Computed values

At the HSE06 level, In3ScN4 in Pm-3m shows a calculated bandgap of 1.3 eV.
According to LDA, FeLuCsO3 in Imm2 has a calculated bandgap of 0.0 eV.
At the rSCAN level, CuNa2ClBr2 in P3m1 shows a calculated bandgap of 1.8 eV.
In the lab, unstrained BaTiO3 (perovskite, P4mm) shows a band gap of 3.3 eV (approximate). At the B3LYP level, tetragonal barium titanate in P4mm (under biaxial strain of +3% in the (100) plane) shows a calculated bandgap of 3.5 eV.
At the HSEsol level, CdV2O6 in Fm-3m (at 20 GPa) shows a calculated bandgap of 1.0 eV.
Measurements on unstrained SiO2 (amorphous) find a band gap of 8.8 eV (photoconductivity threshold taken as the gap). At the HSE03 level, α-cristobalite silica (under biaxial strain of -0.75% in the (001) plane) shows a calculated bandgap of 7.1 eV.
At the HSE06 level, Ti3HfO8 in C222 (+0.75% uniaxial strain parallel to [100]) shows a calculated bandgap of 3.7 eV.
According to PBEsol, GaAlIn2N4 in Cm has a calculated bandgap of 0.8 eV.
At the LDA level, fluorite-type CoSi2 in Fm-3m shows a calculated bandgap of 0.0 eV.
According to PBEsol, Pb2TiSnO6 in P4mm has a calculated bandgap of 1.7 eV.
At the HSE06 level, Cd2STe in P3m1 shows a calculated bandgap of 0.9 eV.
At the PBE+U level, Bi2CrKO7 in C2 shows a calculated bandgap of 0.0 eV.
In experiments on Mn2P (P-62m), the band gap is 0 eV (a metal, no gap). According to LDA, dimanganese phosphide (Mn2P) in P-62m (ferromagnetic configuration) (remark: doubtful: it relaxed to a cell whose proportions differ from the given one's by over 8%) has a calculated bandgap of 0.0 eV.
Experiment gives LiNbO3 (R3c) a band gap of 4.2 eV (trigonal, single crystal). According to HSE06@PBE, trigonal lithium niobate has a calculated bandgap of 5.5 eV.
According to r²SCAN, Pb5S4Se in C2/m ((001)-plane biaxial strain: +3%, cell clamped out of plane) has a calculated bandgap of 0.7 eV.
At the PBE level, Ti3V3Al2C4 in P-3m1 shows a calculated bandgap of 0.0 eV.